Compound; Symmetry; Case; observed; Theory; Atomic volume [Å^3/atom]
zincblende SiGe; -; -; -; DFT (PBE); 22.1
Y-Fe compound YFe2; P6_3/mmc, #194; +0.75% biaxial strain in the (0001) plane; -; DFT (PBEsol); 15.3
SrCaZr2O6 (strontium calcium zirconium oxide); Imm2, #44; at 20 GPa; -; DFT (PBE); 12.5
KLaTiNbO6; F-43m; -; -; PET-MAD-S 1.6 (machine-learned potential); 12.5
CdP2 (cadmium phosphide); P2_1/c, #14; -; CdP2 (Pna21): volume = 23.07 Å³/atom (diffraction); SevenNet-0+D3(BJ) (machine-learned potential); 22.8
ScYAl2O6; R32; -; -; SevenNet-l3i5 (machine-learned potential); 10.1
GeSi2O6; C2, #5; +2% uniaxial strain along [001]; -; rigid-ion Morse (force field); 14.0
Pd-Ni compound PdNi3; P4/mmm, #123; -; -; DFT (PBE); 12.1
AuSbSSe; R3m; at 4 GPa; -; MACE-MPA-0 (machine-learned potential); 27.0
InAlAsSb; Pmm2, #25; -1% biaxial strain in the (001) plane; -; DFT (PBEsol); 28.9
Fe3NiN (iron nickel nitride); Pm-3m, #221; -0.75% uniaxial strain along [110]; -; MACE-MPA-0 (machine-learned potential); 10.5
Li2TaNbO6; C2; -; -; r2SCAN meta-GGA; 12.0
Si4Ge3C; P-43m, #215; -; -; DFT (PBEsol); 17.9
rutile SnO2; P42/mnm; -; volume = 11.92 Å³/atom (diffraction); AM05; 12.6
MgZnTe2; P3m1; +0.8% biaxial strain in the (0001) plane; -; PBE+D3(BJ); 30.8
B2NAs; C2/m, #12; -1% biaxial strain in the (001) plane; -; rVV10; 11.1
CdSnSiGeO7; P1, #1; +1% biaxial strain in the (001) plane; -; SevenNet-0+D3(BJ) (machine-learned potential); 12.8
Y3O4Cl; P4/mmm, #123; -; -; DFT (PBE); 17.3
Ag-Co-Al compound Ag2CoAl; P4/mmm, #123; at 6 GPa; -; PET-OMAD-S (machine-learned potential); 13.6
cubic VC; -; at 6 GPa; VC (Fm-3m) at ambient pressure: volume = 9.14 Å³/atom (diffraction); DFT (PBEsol); 8.6
rocksalt ZnO; -; -1% biaxial strain in the (110) plane; unstrained ZnO (P63mc): volume = 11.90 Å³/atom (293 K, diffraction); SevenNet-l3i5 (machine-learned potential); 10.1
stannite-type Cu2ZnSnSe4; -; -; volume = 22.93 Å³/atom (diffraction); r2SCAN meta-GGA; 23.1
NaFeP3O9; P-6c2, #188; -; -; PBE+U; 13.2
chalcopyrite MgSiP2; I-42d; -; volume = 20.65 Å³/atom (diffraction); PET-MAD-S 1.6 (machine-learned potential); 21.0